Simulation summary

- Fe₂NaO₃ (P1̄): DFT (r2SCAN) volume 10.3 Å³/atom; vs measured: Fe2NaO3 (P-3m1): volume 10.42 Å³/atom (diffraction)
- O₃ScY (R3c): DFT (r2SCAN) formation energy -3.83 eV/atom
- Sc3Al (P63/mmc): DFT (r2SCAN) bulk modulus 69 GPa
- Co₂Ga₆Li₃Na (P6/mmm), spin-unpolarized: DFT (r2SCAN) formation energy -0.15 eV/atom
- AlGd₂Li (Fm3̄m): DFT (r2SCAN) volume 25.1 Å³/atom
- Li7Cu2Ga (Imma), no spin: DFT (r2SCAN) volume 14.8 Å³/atom
- F₆KMn₂ (Ima2): r²SCAN+U net magnetic moment 1.00 μB/atom
- CaCrLi₂O₄ (I4̄2m): r²SCAN+U density 3.27 g/cm³, energy above competing phases 40 meV/atom
- Sr2FeWO6 (P21/c): r²SCAN+U volume 12.7 Å³/atom; vs measured: volume 12.57 Å³/atom (diffraction)
- NaFePdF6 (P312): r²SCAN+rVV10 calculated least direct gap 2.12 eV
- BaCd2As2 (I4/mmm): hybrid DFT (HSE06) formation energy -0.69 eV/atom
- B₆CoWZr (Pmma): DFT (r2SCAN) bulk modulus 283 GPa
- Cs2La3YCl14 (P21/m): hybrid DFT (HSE06) calculated band gap 5.77 eV
- pyrochlore Lu2Hf2O7 (Fd-3m): r²SCANh net magnetic moment 0.00 μB/atom
- α-Al₄C₄Si, compare: mixture: RPBE volume in RPBE 11.60 Å³ per atom, formation energy in RPBE -0.037 eV per atom; vs measured: volume 11.20 Å³/atom (298 K, diffraction)
- cubic Cl₃MnTl: r²SCAN linear response, Monte Carlo Néel temperature by linear response 162 K; vs measured: Cl3MnTl (α): Néel temperature 112 K
- MgNi₂Sb₂Zr (I4̄2d): DFT (r2SCAN) volume 18.7 Å³/atom
- Ga₃S₂Se (C2/m): DFT (r2SCAN) calculated band gap 2.31 eV
- NaGdAg6O8 (Pm-3): DFT (r2SCAN) volume 13.5 Å³/atom
- Al₃Cs₄F₁₃ (P4/mmm): DFT (LDA) volume 15.0 Å³/atom
- Ge₂O₆Th (C2/m): hybrid DFT (HSE06) net magnetic moment 0.00 μB/atom
- BaO₄Ra₃ (P6₃/mmc): DFT (r2SCAN) volume 22.8 Å³/atom
- BaFe₂OS₂ (Pmmn): DFT (PBE) density 4.58 g/cm³, energy above competing phases 37 meV/atom, cohesive energy 4.75 eV/atom
- NaSe₂V (R3̄m): DFT (r2SCAN) net magnetic moment 0.50 μB/atom
- FeMnTh (Imma): DFT (r2SCAN) volume 18.4 Å³/atom
- FLuS (Cmcm): DFT (PBE) density 6.31 g/cm³, energy above competing phases 24 meV/atom, cohesive energy 5.69 eV/atom; vs measured: FLuS (hexagonal β, P63/mmc): density 6.73 g/cm³ (X-ray density)
- Bi₂K₂OTi₂ (I4/mmm): DFT (r2SCAN) net magnetic moment 0.00 μB/atom
- Ba2AlTaO6 (Fm-3m): G0W0 from r²SCAN calculated excess of the least direct gap over the band gap by G0W0, before the exciton 0.00 eV
- Ba₃K₂S₆ (Pmm2): r²SCAN+rVV10 formation energy -1.74 eV/atom
- MgNiMn2F8 (Immm): DFT (PBE) formation energy -2.46 eV/atom
- Fe₃O₄ (Imma): r²SCANh volume 10.6 Å³/atom; vs measured: Fe3O4 (Fd-3m): volume 10.54 Å³/atom (12 K, diffraction)
- perovskite BaS₃U: DFT (r2SCAN) formation energy -2.13 eV/atom